Simulation summary

| Crystal | Space group | Case | experiment | Method | Result |
|---|---|---|---|---|---|
| hafnium zirconium tin oxide HfZr$_3$Sn$_4$O$_{12}$ | P1 | - | - | DFT (r2SCAN) | elastic shear modulus 46 GPa; elastic modulus 110 GPa |
| luzonite-type As$_4$Ga$_3$In | - | - | - | DD-RSH-CAM with spin-orbit coupling | theoretical E$_g$^dir − E$_g$ (DD-RSH-CAM) 0.00 eV |
| RbNaTeO3 | P21/c | - | - | r2SCAN+rVV10 | ρ$_{calc}$ 4.40 g/cc; energy relative to competing phases 32 meV atom⁻¹; atomization energy per atom 3.79 eV atom⁻¹ |
| intermetallic Co$_5$ZnAl$_4$ | P4/mmm | - | - | DFT (r2SCAN) | ρ$_{calc}$ 6.80 g/cc; energy relative to competing phases 32 meV atom⁻¹; atomization energy per atom 4.36 eV atom⁻¹; electronic DOS g(E$_F$) 0.26 per eV per atom |
| clinopyroxene ZnSiO3 | C2/c | - | - | hybrid DFT (HSE06) | theoretical smallest direct gap 5.69 eV |
| intermetallic WPt | Pmmn | - | - | DFT (r2SCAN) | cell volume per atom 15.5 Å³/atom |
| Ba8O(O2)7 | I4mm | - | - | HSEsol | theoretical smallest direct gap 3.61 eV; ρ$_{calc}$ 5.87 g/cc; energy relative to competing phases 3 meV atom⁻¹ |
| Mg6Zn5Ga2Sb2O18F2 | I-4 | - | - | DFT (r2SCAN) | ρ$_{calc}$ 5.13 g/cc; energy relative to competing phases 26 meV atom⁻¹; atomization energy per atom 4.59 eV atom⁻¹ |
| thulium ruthenium germanide Tm$_2$Ru$_3$Ge$_5$ | Ibam | (010) surface | - | DFT (r2SCAN) | surface energy γ 1.39 J/m2 |
| intermetallic BaCaSn$_2$ | Pmmn | - | - | DFT (r2SCAN) | current spin polarization P (majority minus minority) 0.00 % |
| intermetallic FeSn$_3$(100) | Cmce | - | - | DFT (r2SCAN) | work function 4.33 eV |
| hexagonal Li$_2$O$_2$ | - | - | optical gap = 3.0 eV (powder, 295 K, UV/Vis diffuse reflectance), density = 2.3 g/cm³ | hybrid DFT (HSE06) | theoretical smallest direct gap 4.69 eV; ρ$_{calc}$ 2.38 g/cc; energy relative to competing phases -5 meV atom⁻¹ |
| gallium titanium oxide Ga$_2$Ti$_2$O$_7$ | P2$_1$/c | - | - | DFT (r2SCAN) | net magnetic moment μ 0.00 Bohr magnetons per atom |
| aluminum rhodium sulfide Al$_3$RhS$_6$ | Fdd2 | - | - | r2SCAN+D4 | net magnetic moment μ 0.00 Bohr magnetons per atom |
| VSi2 | Cmcm | - | VSi2 (P6222): shear modulus = 142 GPa, Young's modulus = 342.6 GPa (single crystal, Hill average of measured single-crystal elastic constants) | DFT-PBEsol | elastic shear modulus 87 GPa; elastic modulus 222 GPa |
| IOSc | P4/m | - | - | hybrid DFT (HSE06) | theoretical energy band gap 3.39 eV |
| epsilon-Cu3Sn | Cmcm | (010) surface | - | RPBE | RPBE-calculated oxygen adsorption energy ΔE_O* 1.18 eV; OOH adsorption energy (RPBE) 3.74 eV; RPBE adsorption energy difference ΔE_O − ΔE_OOH -2.56 eV |
| silver aluminum sulfide AgAl$_5$S$_8$ | F$\bar{4}$3m | - | - | DFT (r2SCAN) | cell volume per atom 18.5 Å³/atom |
| nickel copper antimonide Ni$_{15}$CuSb$_4$ | P4/mmm | (115) surface | - | RPBE | RPBE-calculated oxygen adsorption energy ΔE_O* 0.31 eV; CO adsorption energy (RPBE) -1.62 eV; RPBE adsorption energy difference ΔE_O − ΔE_CO 1.92 eV |
| potassium scandium arsenide K$_3$ScAs$_2$ | Ibam | (110) surface | - | DFT (r2SCAN) | surface energy γ 0.35 J/m2 |
| lithium vanadium oxide LiV$_6$O$_7$ | R$\bar{3}$m | - | - | DFT (r2SCAN) | largest site-resolved magnetic moment 2.07 μB; μ_0M_s 0.00 T; spin polarization ratio at the Fermi energy (absolute value) 0.00 %; lowest energy among non-FM spin configurations, referenced to FM -321 meV per magnetic atom |
| In$_2$O$_9$Te$_3$ | P6$_3$/m | - | - | a learned potential, on slabs that it relaxed and DFT didn't | ⟨γ⟩_Wulff (MLIP-relaxed slabs, not DFT-relaxed) 0.38 J/m2; percentage area of the dominant form in the equilibrium habit, from slabs optimised with a machine-learned interatomic potential and not DFT 100 %; equilibrium crystal shape (ECS) flatness (slabs relaxed by ML potential, not DFT) 1.34; equilibrium morphology elongation (slabs optimised with an ML potential, not with DFT) 1; Wulff shape sphericity (MLIP-relaxed slabs, no DFT relaxation) 0.86 |
| AgC$_8$O$_8$Ti$_{12}$(0001) | R$\bar{3}$m | slab: large | - | DFT (r2SCAN) | adsorption energy E$_{ads}$ of F at the r2SCAN level 0.44 eV |
| ClNTh | R$\bar{3}$m | - | - | r2SCAN+rVV10 | net magnetic moment μ 0.00 Bohr magnetons per atom |
| magnesium gallium telluride MgGa$_2$Te$_4$ | I$\bar{4}$ | - | - | r2SCAN with spin-orbit coupling | linear-in-k spin-splitting parameter of the conduction band edge from r²SCAN 0.08 eV Å; Rashba character of the spin texture around the conduction band minimum in r²SCAN 0.00 %; r²SCAN single-axis weight of the spin polarisation at the bottom of the conduction band 50 %; r2SCAN overall share of conduction-band-edge spins along a single axis 50 %; r2SCAN VBM valley splitting 0.000 meV |
| AuCu$_{17}$Ga$_9$In$_9$O$_{36}$ | P3m1 | - | - | r2SCANh | net magnetic moment μ 0.00 Bohr magnetons per atom |
| copper niobium molybdenum selenide CuNbMo$_2$Se$_6$ | Cmc2$_1$ | - | - | hybrid DFT (HSE06) | theoretical energy band gap 0.99 eV |
| lithium yttrium telluride Li$_3$Y$_5$Te$_8$ | R$\bar{3}$m | - | - | r2SCAN+rVV10 | net magnetic moment μ 0.00 Bohr magnetons per atom |
| hafnium zinc silicide HfZnSi | I4/mmm | - | - | DFT (r2SCAN) | E$_f$ -0.50 eV atom⁻¹ |
| Hf$_4$N$_4$PoTe | P2/c | - | - | HSEsol | theoretical smallest direct gap 1.45 eV; theoretical energy gap including spin-orbit interaction 1.05 eV; ρ$_{calc}$ 9.98 g/cc; energy relative to competing phases 31 meV atom⁻¹ |
| intermetallic Co$_5$Ni$_4$ | I4/mmm | - | - | DFT (r2SCAN) | cell volume per atom 10.6 Å³/atom |
| Ag$_2$In$_2$S$_3$Te | C2 | - | - | r2SCAN+rVV10 | compression modulus 55 GPa |